First-principles data

Na2MgSnBr6 (R3) / GGA-PBEsol / mean atomic volume 29.3 Å3/atom
ZrTi3S8 (R-3m), at 3 GPa / GGA-PBEsol / mean atomic volume 18.6 Å3/atom
PtSeS (P2/m) / rVV10 / mean atomic volume 21.3 Å3/atom
rhombohedral SnPb (R-3m) / GGA-PBEsol / mean atomic volume 38.1 Å3/atom
hexagonal CuRbSe (P-6m2) / GGA-PBEsol / mean atomic volume 25.2 Å3/atom
cubic Rh3CoSi8 (Pm-3m) / GGA-PBEsol / mean atomic volume 14.3 Å3/atom
InSb-IV (Cmcm), -1.2% uniaxial strain along [100] / r²SCAN (remark: doubtful: it relaxed to a cell whose proportions differ from the given one's by over 8%) / mean atomic volume 28.6 Å3/atom [lab value: unstrained InSb (F-43m): volume 34.12 Å³/atom (diffraction)]
Mg2SiO4 (Imma) / GGA-PBEsol / mean atomic volume 9.7 Å3/atom [lab value: Mg2SiO4 (Pnma): volume 10.37 Å³/atom (diffraction)]
cubic AlCo (P213) / HISS / mean atomic volume 11.5 Å3/atom
α-CF4, 4 GPa / rVV10 / mean atomic volume 10.3 Å3/atom [lab value: CF4 (C2/c) at ambient pressure: volume 13.28 Å³/atom (diffraction)]
tetragonal CdMgTe2 (P-4m2), -1.2% isotropic strain within the (001) plane / PBEsol+D3 / mean atomic volume 33.0 Å3/atom
tetragonal Cd3Zr2 (P4/nmm) / MACE-MPA-0 (machine-learned potential) / mean atomic volume 21.8 Å3/atom
Be2C3 (Pnnm) / r²SCAN / mean atomic volume 8.2 Å3/atom
trigonal Al8HfY3 (P3m1) / r2SCAN+SOC / mean atomic volume 19.4 Å3/atom
TaZnAl2 (I-4m2) / HSE / mean atomic volume 15.6 Å3/atom
tetragonal Al5As4Sb (I-4), uniaxial [001] strain of -0.8% / GGA-PBEsol / mean atomic volume 24.0 Å3/atom